Within GFN1-xTB (tight binding), ordered Sn$_{0.25}$Ge$_{0.75}$ (P$\bar{4}$m2) (biaxial ε$_{∥}$ = -1%, (110) plane) is found to have a volume per atom of 25.8 Å³/atom. InAs (Immm) was studied in PET-MAD-S 1.6 (machine-learned potential), where its volume per atom equals 23.0 Å³/atom. In experiments on InAs (F-43m), the volume is 27.79 Å³/atom (diffraction). RhCo (P$\bar{6}$m2) (biaxial ε$_{∥}$ = +1.5%, (11$\bar{2}$0) plane) was studied in rVV10, where its volume per atom equals 13.4 Å³/atom. Within PBEsol, B2 nickel monoaluminide (Pm$\bar{3}$m) is found to have a volume per atom of 11.7 Å³/atom. When NiAl (Pm-3m) is measured, the volume is 11.96 Å³/atom (diffraction). GaBNP (P$\bar{6}$m2) was studied in revPBE+D3(BJ), where its volume per atom equals 14.1 Å³/atom. Within WC, MgZn3O4 (Amm2) (-2% uniaxial strain along [010]) is found to have a volume per atom of 12.2 Å³/atom. Within LDA, SnBi$_{2}$Te$_{4}$ (R$\bar{3}$m) is found to have a volume per atom of 32.5 Å³/atom. Al2PAs (R3m) (+1% uniaxial strain along [0001]) was studied in LDA, where its volume per atom equals 21.4 Å³/atom. ordered Sn$_{0.5}$Si$_{0.5}$O$_{2}$ (P2$_{1}$) was studied in PBE, where its volume per atom equals 16.6 Å³/atom. β-molybdenum disilicide (P6$_{2}$22) was studied in SCAN, where its volume per atom equals 13.3 Å³/atom. When MoSi2 (I4/mmm) is measured, the volume is 13.42 Å³/atom (diffraction). Hf$_{2}$Zr$_{3}$Ti$_{2}$N$_{7}$ (C2/m) (ε_[001] = -2%, uniaxial) was studied in SevenNet-0 (machine-learned potential), where its volume per atom equals 11.3 Å³/atom. ZrSSe (P3m1) was studied in PBE+D3(BJ), where its volume per atom equals 23.1 Å³/atom. NbWS$_{3}$Te (P3m1) (biaxial ε$_{∥}$ = -2%, (0001) plane) was studied in PBE+D3(BJ), where its volume per atom equals 18.6 Å³/atom. Within PBE+U, V$_{4}$BiO$_{10}$ (C2/m) is found to have a volume per atom of 12.8 Å³/atom. Li$_{3}$SbS$_{4}$ (lithium thioantimonate) (P$\bar{4}$3m) was studied in r2SCAN, where its volume per atom equals 29.0 Å³/atom. Fe7Ni (Im-3m) was studied in EAM (force field), where its volume per atom equals 11.7 Å³/atom.